crystal; symmetry; case; theory; remark; result; measured
rock-salt lead(II) sulfide; -; +1.2% [111] uniaxial strain; PBE; -; calculated E_gap 0.42 eV; unstrained PbS (Fm-3m): band gap = 0.41 eV (direct)
rhombohedral antimony(III) telluride; R-3m; +3% (0001) biaxial strain, out-of-plane dimension fixed; PET-MAD-S 1.6+D3(BJ) (machine-learned potential); without LO-TO splitting; top zone-centre optical mode 169 1/cm; unstrained Sb2Te3 (rhombohedral layered tetradymite type, R-3m): highest zone-centre phonon = 165.3 cm⁻¹ (single crystal, 300 K, Raman spectroscopy)
Hf3ZrO8; Amm2; -1.6% uniaxial strain along [010]; PBEsol; -; V/N 10.8 Å³ per atom; -
InGa3P2Sb2; Pm; -; PBE; -; E_f -0.16 eV/atom; -
SrFe3Ge; P4/nmm; -; PBE; -; V/N 17.6 Å³ per atom; -
trigonal HfTi2Si3C6; P31m; -; SCAN; doubtful: it includes the strain energy of another functional's geometry; E_f -0.22 eV/atom; -
AlBNAs; P-6m2; -; optB88-vdW; -; calculated E_gap 0.00 eV; -
hexagonal molybdenum mononitride; P63/mmc; (0001) biaxial strain, ε = -0.8%; PBEsol; -; "average DOS within approximately ±0.2 eV of the Fermi level 0.378 states/eV per atom; elastic strain energy 2.985 meV/atom; mean in-plane normal stress in the tension-positive convention -6.188 GPa"; -
orthorhombic Na3Ag2F5; Immm; +2% axial strain along [001] at fixed cross-section; PET-MAD-S 1.6 (machine-learned potential); -; "elastic strain energy 1.373 meV/atom; uniaxial stress (tension positive) 1.590 GPa"; -
monoclinic PdPtNi2Si4; Pm; -; BLYP; -; V/N 14.8 Å³ per atom; -
orthorhombic Al2AsSbO8; P222; -; PBE+D3; -; electron band mass 0.50 mₑ; -
pyrochroite H2MnO2; -; -; rev-vdW-DF2; "not the ground state; without LO-TO splitting"; top zone-centre optical mode 3607 1/cm; highest zone-centre phonon = 3625 cm⁻¹ (powder, 295 K, infrared absorption)
nickel; -; -; PBEsol; doubtful; B0 225 GPa; bulk modulus = 190 GPa (fcc)
CoAuAl; P3m1; -; SevenNet-0 (machine-learned potential); -; lowest ω_opt(Γ) (< 0 if imaginary) 84.13 1/cm; -
tetragonal CoRuSn4; P4/mmm; -; r2SCAN+rVV10; doubtful: it includes the strain energy of another functional's geometry; E_f -0.04 eV/atom; -
HfPtSe4; C2/m; -; r2SCAN+D3(BJ); -; calculated direct band gap 0.661 eV; -